rock-salt CaO (Fm-3m) | GW (G₀W₀@PBE) | calculated E_gap: 5.92 eV; vs observed: band gap = 7.0 eV
monoclinic WMoS2Te2 (Pm, #6), +1.6% [010] uniaxial strain, lateral dimensions fixed | PBE+D3(BJ) | density of electronic states g(E) within roughly 0.4 eV on either side of the Fermi level: 0.321 states/eV per atom | strain energy: 2.309 meV per atom | stress along the uniaxial loading direction (positive for tension): 2.203 GPa
tetragonal Ta3Nb4N7 (I4mm, #107) | PET-OMat-S (machine-learned potential) | heat of formation: -0.98 eV/atom
orthorhombic magnesium difluoride (MgF2) (Imma, #74), initial structure: Imma | DFT (PBE) | softest optical mode frequency at q = 0 (negative if unstable): 42.88 cm^-1 | direction-averaged optical dielectric constant: 1.588; vs observed: MgF2 (rutile, P42/mnm): electronic permittivity = 1.9
orthorhombic lanthanum aluminum oxide (LaAlO3) (Imma, #74) | DFT (PBEsol) | length of lattice vector a: 5.345 Å | cell length b: 7.548 Å | lattice parameter c: 5.369 Å | crystal density: 6.559 g/cm³ | mean NN distance: 2.012 Å | shortest bond length from La to its first coordination sphere: 2.455 Å; vs observed: LaAlO3 (rhombohedral perovskite, R-3c): density = 6.51 g/cm³
tetragonal Ba2HfO4 (I4/mmm, #139) | optB88-vdW | incompressibility: 114 GPa
CoNi3Si8 (R-3m), +1.12% shear strain between [1-100] and [11-20] | DFT (PBE) (remark: doubtful: the result may have an error that comes from the set-up or the analysis) | distance from Si to its farthest first-shell neighbor: 2.700 Å
rhombohedral TiCoAl4 (R-3m, #166) | PET-OMat-S (machine-learned potential) (remark: without LO-TO splitting) | highest Γ-point phonon frequency: 355 cm^-1